KCaAs (#129) by PBEsol → ε(0) 15
K2Na2Mg3ZnP4 (#42) by r²SCAN → ε(0) 14
RaSrBr4 (#166), (0001) biaxial strain, ε = +3% by PBEsol → ε(0) 10
LuAuO2 (#166) by N12 → ε(0) 11
Ba2BiSbO6 (R-3) by r²SCAN → ε(0) 31
Na3AgBr3I (#8) by PBEsol → ε(0) 5
Sr4Mg2SbAs3 (#8) by PBEsol (remark: doubtful) → ε(0) 16
moganite (SiO2), (100)-plane biaxial strain: +3%, cell clamped out of plane by PBEsol → ε(0) 4; vs measured: unstrained SiO2 (phase not stated): static permittivity 3.9
SrZnOTe (#186), (10-10) biaxial strain, ε = -0.75% by PBEsol → ε(0) 12
Mg2V2O7 (C2/m), -1.5% biaxial strain in the (100) plane, other dimensions held by r²SCAN → ε(0) 45; vs measured: unstrained Mg2V2O7 (P-1): static permittivity 10.5 (polycrystal, microwave dielectric measurement)
Rb2CaZnF6 (#225) by PBEsol → ε(0) 9
Li4HF3 (#221), applied [110]–[001] shear of +1.5% by r²SCAN+D4 → ε(0) 9